Calculated properties

crystal	symmetry	case	theory	remark	volume [Å³/atom]	lab value
La3P2	C2/m	-	r²SCAN+D3(BJ)-ATM	-	32	-
PbSi7C2Ge6	Imm2	-0.8% uniaxial strain along [001]	DFT-HSE06	-	19	-
KLaTl2I6	R3	-	WC	-	46	-
Mg2CuAlSe4	I-42m	+3% biaxial strain in the (100) plane	PET-OMAD-S (machine-learned potential)	-	24	-
V4C3	C2/m	-	PET-MAD-S 1.6 (machine-learned potential)	-	10	-
Li2O (lithia)	P4_2/mnm	-	HISS	-	9	Li2O (Fm-3m): volume = 8.18 Å³/atom (diffraction)
Sr3Ca3CoCu2Al3	Cm	at 0.5 GPa	r²SCAN+rVV10	-	30	-
PbSi4C5	I-4m2	-	DFT-r2SCAN	-	12	-
SrEuAu2P2	Imm2	-	SOGGA	-	21	-
Cs2ZnF5	P4/mmm	+1% biaxial strain in the (001) plane	MACE-MPA-0 (machine-learned potential)	-	25	-
Hf2GaO	P6_3/mmc	-	AM05	-	15	-
Ca3WO6 (tricalcium tungstate)	C2/m	-3% uniaxial strain along [100]	DFT-PBEsol	-	13	unstrained Ca3WO6 (P21/c): volume = 12.91 Å³/atom (diffraction)
PbHfO3 (lead hafnate)	R3m	at 15 GPa	DFT (LDA)	-	13	PbHfO3 (Pbam) at ambient pressure: volume = 14.10 Å³/atom (100 K, diffraction)
β-magnesium silver antimonide	P4/nmm	+0.75% biaxial strain in the (100) plane	CHGNet 0.3.0 (machine-learned potential)	-	23	unstrained MgAgSb (I-4c2): volume = 22.27 Å³/atom (diffraction)
Nb2IrCu	P4/mmm	-	SevenNet-0 (machine-learned potential)	doubtful: it relaxed to a cell whose proportions differ from the given one's by over 8%	16	-
Ca3AsIBr2	P4/mmm	-	MS2	-	32	-
tetragonal zinc diphosphide	-	-	MACE-MPA-0+D3(BJ) (machine-learned potential)	-	19	volume = 19.82 Å³/atom (diffraction)
NaCaLuH6	P-6	-0.5% biaxial strain in the (0001) plane	r²SCAN+SOC	-	11	-
K2BaMo2O8	R-3m	-	DFT-r2SCAN	-	17	-
HfMoSi2C4	P3m1	-1% biaxial strain in the (0001) plane	DFT-r2SCAN	-	12	-
Cd3Zn3S2Se4	P3m1	+0.8% uniaxial strain along [1-100]	PET-OMat-S (machine-learned potential)	-	26	-
CoCu2Sn2	P-6m2	-	HSE12s	-	16	-
TaNi2Al3	P4/mmm	-	MS2	-	13	-
RuCuZnSn	F-43m	-	OFR2	-	15	-